As measured, K2ReI6 (Pc) has a volume of 38.75 Å³/atom (295 K, diffraction).
Task: estimate the GGA-PBE result for K2ReI6 (space group P21/c).
Answer: volume 42.5 Å³/atom

Task: estimate the HSE result for TlK$_{2}$Cl$_{3}$ (space group Immm, #71).
Answer: computed least direct gap 4.85 eV

Task: estimate the r²SCAN+rVV10 result for InZnYTe$_{3}$ (space group Cmcm, #63).
Answer: magnetic moment 0.00 μB/atom

Task: estimate the r²SCAN+rVV10 result for ZrNF (space group P-3m1).
Answer: volume 14.5 Å³/atom

Q: What does r²SCAN give for NbO$_{2}$ (space group P6$_{3}$/mmc, #194) (remark: the magnetic order is undecided)?
A: The magnetic moment is 0.00 μB/atom.

Task: estimate the GGA-PBE result for OsTbB$_{2}$ (space group Pnma, #62).
Answer: volume 12.6 Å³/atom

Task: estimate the r²SCAN result for Ti$_{3}$NTe (space group Cmcm, #63).
Answer: formation energy -1.09 eV/atom

Task: estimate the r²SCAN+U result for MoK$_{2}$F$_{5}$ (space group P4/mmm, #123).
Answer: lead of parallel spins with both orders on one structure -31.8 meV per magnetic atom, change of the lead of parallel spins for each 1% more volume 0.43 meV per magnetic atom, excess volume of parallel spins over the opposed order 0.23 %, size of the moments with parallel spins over that in the opposed order 1.00, share of the antiparallel order's lead that 1% more volume takes away 1.3 % and lead of the antiparallel order, with both orders on one structure 32 meV per magnetic atom

Q: What does r²SCAN+rVV10 give for CsKAgSb (space group Pbcm)?
A: The volume is 36.9 Å³/atom.

Q: What does r²SCAN give for Nd$_{2}$O$_{2}$I (space group I4/mmm, #139)?
A: The formation energy is -2.95 eV/atom.

Q: What does r²SCAN give for Mg5B6O14 (space group P-1)?
A: The mean linear thermal expansion at 300 K in the full quasi-harmonic approximation by r2SCAN is 10.1 10⁻⁶/K and the share of the positive part of the expansion at 300 K that modes with a negative Grüneisen parameter cancel, by r2SCAN is 0.0 %.

Measurements on K2FeO4 (Pnma) find a density of 2.829 g/cm³.
Q: What does r²SCAN+U give for K2FeO4 (space group Fd-3m)?
A: The density is 2.92 g/cm³ and the energy above competing phases is 211 meV/atom.